Q: What does G0W0 from r²SCAN, with the vacuum from r²SCAN give for a (110) slab of ordered Ba0.5Ca0.5TiO3 (I4mm, #107) (remark: from the mean of two faces 2.7 eV apart; a learned potential puts a cut that couldn't be used 0.11 J/m² lower)?
A: The ionisation energy of the most stable surface (G₀W₀) is 5.87 eV and the EA (G0W0) is 1.99 eV.

Task: estimate the band alignment in G0W0 (on r²SCAN's bands) result for the (100) surface of RbAlSi3O8 (P-1).
Answer: ionisation energy of the most stable surface (G₀W₀) 10.13 eV and G0W0 electron affinity of the most stable surface 1.46 eV

Task: estimate the band alignment in G0W0 (on r²SCAN's bands) result for the (001) surface of Sr-åkermanite (Sr2MgSi2O7) (P-421m).
Answer: ionisation energy of the most stable surface (G₀W₀) 5.41 eV and G0W0 electron affinity of the most stable surface -2.38 eV

Q: What does band alignment in G0W0 (on r²SCAN's bands) give for a (100) slab of ZnMg2Te3 (Cmc21, #36)?
A: The ionisation energy of the most stable surface (G₀W₀) is 6.89 eV and the EA (G0W0) is 3.26 eV.

Task: estimate the band alignment in G0W0 (on r²SCAN's bands) result for a (01-12) slab of MgCN2 (R-3m, #166).
Answer: ionisation energy of the most stable surface (G₀W₀) 7.18 eV and EA (G0W0) 0.46 eV

In the lab, GeSe0.5S0.5 (alloy, Pnma) shows an ionisation energy of 5.6 eV (XPS).
Q: What does band alignment in G0W0 (on r²SCAN's bands) give for a (001) slab of ordered GeSe0.5S0.5 (Pmc21, #26) (remark: from the mean of two unlike faces)?
A: The ionisation energy of the most stable surface (G₀W₀) is 5.58 eV and the EA (G0W0) is 3.85 eV.

Q: What does band alignment in G0W0 (on r²SCAN's bands) give for a (201) slab of MoVLiO6 (Cm, #8)?
A: The ionisation energy of the most stable surface (G₀W₀) is 9.53 eV and the EA (G0W0) is 4.93 eV.

Q: What does band alignment in G0W0 (on r²SCAN's bands) give for a (100) slab of LuAP (AlLuO3) (remark: about 0.6 eV less on a face of like energy)?
A: The ionisation energy of the most stable surface (G₀W₀) is 8.68 eV and the G0W0 electron affinity of the most stable surface is -0.13 eV.

Q: What does band alignment in G0W0 (on r²SCAN's bands) give for a (10-10) slab of AlScCO (P63mc, #186)?
A: The ionisation energy of the most stable surface (G₀W₀) is 4.87 eV and the EA (G0W0) is 2.29 eV.

Task: estimate the G0W0 from r²SCAN, with the vacuum from r²SCAN result for a (001) slab of Y2Ge2O7 (P43212, #96).
Answer: ionisation energy of the most stable surface (G₀W₀) 7.96 eV and G0W0 electron affinity of the most stable surface 1.26 eV

Task: estimate the band alignment in G0W0 (on r²SCAN's bands) result for a (100) slab of HfTeSe4 (P2/m, #10).
Answer: ionisation energy of the most stable surface (G₀W₀) 6.26 eV and EA (G0W0) 4.94 eV

Q: What does band alignment in G0W0 (on r²SCAN's bands) give for a (10-12) slab of Sr3BO3As (P63/mmc, #194) (remark: about 1.0 eV more on a face of like energy)?
A: The ionisation energy of the most stable surface (G₀W₀) is 3.67 eV and the EA (G0W0) is 0.22 eV.

Task: estimate the band alignment in G0W0 (on r²SCAN's bands) result for the (0001) surface of Li3ScO3 (R-3).
Answer: ionisation energy of the most stable surface (G₀W₀) 5.72 eV and G0W0 electron affinity of the most stable surface -2.04 eV

Task: estimate the band alignment in G0W0 (on r²SCAN's bands) result for a (110) slab of Tb2Pb2O7 (Fd-3m, #227) (remark: 4f levels left out).
Answer: ionisation energy of the most stable surface (G₀W₀) 6.94 eV and EA (G0W0) 4.44 eV

Task: estimate the band alignment in G0W0 (on r²SCAN's bands) result for a (100) slab of Y2CaO4 (Fd-3m, #227).
Answer: ionisation energy of the most stable surface (G₀W₀) 6.69 eV and EA (G0W0) 0.18 eV

Task: estimate the band alignment in G0W0 (on r²SCAN's bands) result for a (110) slab of ordered Mg0.5Hg0.5SiP2 (I-4, #82) (remark: from the mean of two faces 0.4 eV apart).
Answer: ionisation energy of the most stable surface (G₀W₀) 6.31 eV and EA (G0W0) 4.00 eV